Simulation summary

With HSEsol, we obtain for SnK₂Te₄ (P2₁/c) a computed least direct gap of 1.72 eV, a density of 4.29 g/cm³ and an energy above competing phases of 28 meV/atom.
Calculations on CoCu₂TeO₆ (I2₁2₁2₁) with r²SCAN+U yield a computed least direct gap of 1.35 eV.
Calculations on ZnSb2O6 (P42/mnm) with HSE06 hybrid DFT yield a computed least direct gap of 2.77 eV. Experiment gives it a band gap of 3.31 eV (single crystal, 295 K, UV-vis absorption edge).
Calculations on Os2Ge3 (P-4c2) with HSE06 hybrid DFT yield a computed least direct gap of 1.38 eV, a density of 12.97 g/cm³ and an energy above competing phases of 11 meV/atom. When Os2Ge3 (orthorhombic, Ru2Si3 type, Pbcn) is measured, the density is 12.82 g/cm³.
Calculations on GaInO₃ II with HSE06 hybrid DFT yield a computed least direct gap of 3.51 eV. In experiments on GaInO3 (β-Ga2O3 type, C2/m), the band gap is 3.3 eV (approximate).
Calculations on SnBeAg₂S₄ (I4̄) with r²SCAN+rVV10 yield a computed least direct gap of 1.40 eV.
Calculations on GaCuSeS (I2₁2₁2₁) with HSE06 hybrid DFT yield a computed least direct gap of 1.74 eV and a computed band gap with spin-orbit coupling of 1.72 eV. Measurements on GaCuSeS (I-42d) find an optical gap of 1.92 eV (temperature not clearly stated, probably 77 K, absorption) and a band gap of 2.08 eV (experimental value quoted from Samanta).
With r²SCAN+U, we obtain for Ba6Ni5O15 (R32) a computed least direct gap of 1.46 eV.
Calculations on BeAlSiO4(OH) (P21/c) with HSE06 hybrid DFT yield a computed least direct gap of 7.71 eV.
Calculations on AlSiP (R3m) with HSE06 hybrid DFT yield a computed least direct gap of 2.58 eV.
Calculations on Ti2VO4 (Cc) with HSE06 hybrid DFT yield a computed least direct gap of 1.46 eV, a density of 4.37 g/cm³ and an energy above competing phases of 128 meV/atom.
Calculations on SbSiTe₃ (R3̄) with HSE06 hybrid DFT yield a computed least direct gap of 0.92 eV and a computed band gap with spin-orbit coupling of 0.66 eV. Experiment gives it a band gap of 0.6 eV (powder, optical absorption edge).
Calculations on KLa2CuSe4 (Cmcm) with HSE06 hybrid DFT yield a computed least direct gap of 1.87 eV.
Calculations on CdGeO₃ ilmenite (R3̄) with HSE06 hybrid DFT yield a computed least direct gap of 3.52 eV.
Calculations on AcSb (Fm3̄m) with HSE06 hybrid DFT yield a computed least direct gap of 0.68 eV.
Calculations on W₂Rb₂O₇ (P2₁/c) with HSE06 hybrid DFT yield a computed least direct gap of 4.50 eV and a computed band gap with spin-orbit coupling of 3.90 eV.
With HSE06 hybrid DFT, we obtain for Ga₂SiTe (I4̄2d) a computed least direct gap of 1.57 eV.
With r²SCAN+U+rVV10, we obtain for CuAs₂O₆ (C2/m) a computed least direct gap of 2.07 eV.
Calculations on ilmenite TiCoO₃ with r²SCAN+U yield a computed least direct gap of 2.91 eV.
With HSE06 hybrid DFT, we obtain for α-V₂Zn₂O₇ a computed least direct gap of 4.15 eV.
With HSE06 hybrid DFT, we obtain for CdZn2O3 (Cmc21) a computed least direct gap of 1.87 eV, a density of 6.10 g/cm³ and an energy above competing phases of 8 meV/atom.
Calculations on Ga3AlO6 (R-3) with HSE06 hybrid DFT yield a computed least direct gap of 5.42 eV. In the lab, Al0.5Ga1.5O3 (alloy, monoclinic beta, C2/m) shows a band gap of 5.15 eV (film, XPS energy loss onset).
Calculations on In₂Ag₂SeS₃ (C2) with HSE06 hybrid DFT yield a computed least direct gap of 1.34 eV.
Calculations on Mo₂MgO₄ (Fd3̄m) with r²SCAN+U+rVV10 yield a computed least direct gap of 3.31 eV.